DFT results

CuAu-ordered InGaP2 (space group P-4m2), -1.2% biaxial strain in the (001) plane by PBEsol (remark: without LO-TO splitting) → highest Γ-point phonon frequency 344 cm⁻¹ [lab value: unstrained InGaP2 (alloy, F-43m): highest zone-centre phonon 372 cm⁻¹ (infrared transmission)]
MgNi7 (space group Fm-3m) by MACE-MPA-0 (machine-learned potential) (remark: without LO-TO splitting) → highest Γ-point phonon frequency 353 cm⁻¹